Calculated properties

[PBEsol] ZrAu4 (space group I4/m): volume = 18 Å^3/atom
[r2SCANh] Tl2CaMn2Te4 (space group C2/m): theoretical minimum vertical band gap = 2.525 eV, largest atomic spin magnetic moment = 4.369 μ_B
[MACE-MPA-0 (machine-learned potential)] Pb₂ZrTiO₆ (space group P4mm, No. 99): volume = 14 Å^3/atom
[vdW-DF-cx] Ni₂Pd₂SbAs (space group P4mm, No. 99) (remark: doubtful: it includes the strain energy of another functional's geometry): formation energy = -0.2 eV per atom
[r2SCAN] Mg4SnSiO8 (space group P3m1), +1% uniaxial strain along [1-100]: theoretical band-gap energy = 3.7 eV
[HSE06] Mg₂SnSiAs₄ (space group I-4, No. 82), (100) plane strained biaxially by +2%: theoretical minimum vertical band gap = 1.723 eV, median optical transition energy E_med = 4.669 eV, E(ε) − E(0) = 5.061 meV per atom, average in-plane stress (σxx + σyy)/2 (tensile > 0) = 1.577 GPa
[r2SCAN] CoNi₄Ag₃ (space group P4mm, No. 99), (100) plane strained biaxially by +1.5%: density of states within about 0.2 eV of the Fermi energy = 0.802 states/eV per atom, spin polarisation in the vicinity of the Fermi level = -63.05 %, largest atomic spin magnetic moment = 2.043 μ_B
[PBEsol] Ni₃Al₅ (space group C2/m, No. 12), (001) plane strained biaxially by +3%: volume = 14 Å^3/atom
[PBEsol] Ti₃TaCo₄Al₄ (space group Pmm2, No. 25): volume = 13 Å^3/atom
[r2SCAN+SOC] LaCuPb (space group P6₃mc, No. 186), (10-10) plane strained biaxially by +0.75%: density of states within about 0.2 eV of the Fermi energy = 0.201 states/eV per atom
[PET-OMat-S (machine-learned potential)] FeVO₄ (space group Cmmm, No. 65): volume = 10 Å^3/atom; vs measured: FeVO4 (Cmcm): volume = 11.86 Å³/atom (diffraction)
[LDA (VWN)] RbPrSe₂ (space group R-3m, No. 166), under 2 GPa pressure: total magnetic moment per atom = 0.5 μB/atom
[rev-vdW-DF2] Ca₂Li₂STeF₂ (space group P4mm, No. 99): electron effective mass m* = 0.44 m0
[r2SCAN] Ni₅CuGa₄ (space group P4/mmm, No. 123), under biaxial strain of -2.4% in the (001) plane, other dimensions fixed: density of states within about 0.2 eV of the Fermi energy = 0.429 states/eV per atom, average in-plane stress (σxx + σyy)/2 (tensile > 0) = -9.892 GPa
[HISS] Ag₅Au₂ (space group I4/mmm, No. 139) (remark: doubtful: the k-mesh, or the interpolation on it, may be too coarse): density of states within about 0.2 eV of the Fermi energy = 0.178 states/eV per atom
[r2SCAN+rVV10] V₆MnCo (space group Cmmm, No. 65), Cmmm-ordered: formation energy = -0.1 eV per atom